Computed values

With SevenNet-0 (machine-learned potential), we obtain for CeRu2Si2 [I4/mmm] (-1.5% biaxial strain in the (001) plane) (remark: without LO-TO splitting) a top optical phonon of 355 cm-1.

With SevenNet-l3i5+D3(BJ) (machine-learned potential), we obtain for Li2H2OS [Pm] (remark: without LO-TO splitting) a top optical phonon of 3711 cm-1.

With PBE, we obtain for In3GaN4 [#6] (remark: without LO-TO splitting) a top optical phonon of 584 cm-1.

With r²SCAN, we obtain for PbLaAlO4 [I4mm] (remark: without LO-TO splitting) a top optical phonon of 638 cm-1.

With PET-OMAD-S (machine-learned potential), we obtain for zinc-blende SiGe (remark: without LO-TO splitting) a top optical phonon of 403 cm-1. Experiment gives Si0.5Ge0.5 (diamond-type random alloy, Fd-3m) a highest zone-centre phonon of 490 cm⁻¹ (film, 300 K, Raman scattering).

Calculations on TaNbS5 [#11] with MACE-MPA-0 (machine-learned potential) (remark: doubtful: it relaxed to a cell whose proportions differ from the given one's by over 8%; without LO-TO splitting) yield a top optical phonon of 513 cm-1.

Calculations on rock-salt InN [#225] (+1.5% [001] uniaxial strain) with MACE-MPA-0 (machine-learned potential) (remark: without LO-TO splitting) yield a top optical phonon of 231 cm-1. In the lab, InN (F-43m) shows a highest zone-centre phonon of 457 cm⁻¹ (film, Raman scattering).

With PBE, we obtain for spinel CdAl2O4 [#227] (remark: without LO-TO splitting) a top optical phonon of 748 cm-1.

With TPSS, we obtain for SiSn [#166] (remark: without LO-TO splitting) a top optical phonon of 442 cm-1.

Calculations on NiCo2Si [#225] with PBEsol (remark: without LO-TO splitting) yield a top optical phonon of 326 cm-1.

Calculations on B2 AlCo [Pm-3m] with MACE-MPA-0 (machine-learned potential) (remark: without LO-TO splitting) yield a top optical phonon of 289 cm-1.

Calculations on HfSiC2 [#186] (biaxially strained by +0.5% in the (10-10) plane) with PBEsol (remark: without LO-TO splitting) yield a top optical phonon of 832 cm-1.